First-principles data

According to DFT-LDA, cubic rubidium copper trifluoride has a volume of 12.7 Å³ per atom.

At the PBE0@PBE level, MgCdZn<sub>2</sub>O<sub>4</sub> [Pm] shows a theoretical band gap of 3.13 eV.

At the PET-MAD-S 1.6 (machine-learned potential) level, anti-CdCl2-type cesium monoxide [R-3m] (under biaxial strain of -1.2% in the (0001) plane) (remark: doubtful: it relaxed to a cell whose proportions differ from the given one's by over 8%) shows an energy relative to the unstrained cell of 0.452 meV/atom and a mean in-plane stress, positive in tension of -0.182 GPa.

According to GGA-PBEsol, Tl<sub>2</sub>SiBrI<sub>5</sub> [I4mm] has a lowest optical phonon at the zone centre (negative if imaginary) of -27.04 cm⁻¹.

According to GGA-PBEsol, wurtzite aluminium nitride [P6<sub>3</sub>mc] ([11-20] axis strained by -2.4%, remaining dimensions unchanged) has a lowest optical phonon at the zone centre (negative if imaginary) of 228.0 cm⁻¹ and a mean electronic relative permittivity of 4.527. In the lab, unstrained AlN (P63mc) shows an electronic permittivity of 4.6.

According to PBE+D4, Sb2OSe2 [P4/nmm] has an energy of formation of -0.51 eV per atom.

At the MACE-MPA-0 (machine-learned potential) level, CsCl-type MgLa shows a volume of 31.2 Å³ per atom. In the lab, MgLa (Pm-3m) shows a volume of 31.29 Å³/atom (diffraction).

At the GGA-PBEsol level, Ba<sub>2</sub>ZrTiSe<sub>6</sub> [P-3m1] (at 3 GPa) shows a volume of 24.6 Å³ per atom.

According to LAK, Bi4O4TeSe [Cmmm] (remark: doubtful: it includes the strain energy of another functional's geometry) has an energy of formation of -0.99 eV per atom.

At the GGA-PBE level, TaNbV<sub>2</sub>O<sub>10</sub> [Amm2] (under biaxial strain of +2% in the (001) plane) shows a volume of 16.3 Å³ per atom.

According to r2SCAN meta-GGA, In<sub>2</sub>AlAs<sub>3</sub> [I-4m2] has a mean electron mass of 0.06 electron masses.

At the GGA-PBEsol level, PbVNSb [P3m1] shows a density of states within about 0.2 eV of the Fermi level of 0.588 states/eV per atom, a mean Fermi velocity of 5.905 10⁵ m/s, a spin polarisation near the Fermi level of 24.61 % and a largest spin moment on one atom of 1.506 μB.